{"formula": "AlB2-type MgB2", "sg": "P6/mmm", "expt.": "formation enthalpy -55.66 kJ/mol (calorimetry)", "xc": "PET-MAD (a learned potential that was trained on r2SCAN), at its own relaxed structure and not DFT's", "formation energy from the elements [eV per atom]": -0.20}
{"formula": "chromium tetraphosphide", "sg": "C2/c", "xc": "HSE", "computed minimum direct band gap [eV]": 1.23}
{"formula": "MoI2", "sg": "Cmce", "expt.": "volume 34.64 Å³/atom (diffraction)", "xc": "vdW-DF2", "cell volume per atom [A^3/atom]": 39.2}
{"formula": "inverse Heusler Fe2CoGa", "expt.": "Fe2CoGa (L2_1, Fm-3m): saturation moment per atom 1.27 μB", "xc": "r2SCAN+rVV10", "total magnetic moment per atom [Bohr magnetons per atom]": 1.59}
{"formula": "dipalladium silicide", "sg": "P-62m", "expt.": "formation enthalpy -240.2 kJ/mol", "xc": "vdW-DF2", "formation energy from the elements [eV per atom]": -0.41}
{"formula": "Ba2BiFeS5", "sg": "Pnma", "expt.": "ordered moment 3.78 μB (orthorhombic Pnma, for Fe, neutron powder diffraction)", "xc": "GGA-PBE", "μ_spin(Fe) [Bohr magnetons]": 3.26}
{"formula": "monoclinic nickel diphosphide", "expt.": "band gap 0.73 eV (optical absorption edge at room temperature)", "xc": "r2SCAN+D3", "remark": "D3 may have made this false", "computed minimum direct band gap [eV]": 0.47}
{"formula": "antifluorite dimagnesium silicide", "expt.": "shear modulus 47.6 GPa (single crystal, isotropic average of measured single-crystal elastic constants), Young's modulus 120 GPa (antifluorite), Poisson's ratio 0.18, C11 121 GPa, C12 22 GPa", "xc": "vdW-DF3-opt2", "isotropic shear modulus [GPa]": 46.1, "isotropic Young's modulus [GPa]": 108, "Poisson coefficient ν in the isotropic approximation": 0.172, "single-crystal elastic constant C11 [GPa]": 117, "single-crystal elastic constant C12 [GPa]": 23.9, "single-crystal elastic constant C13 [GPa]": 23.9}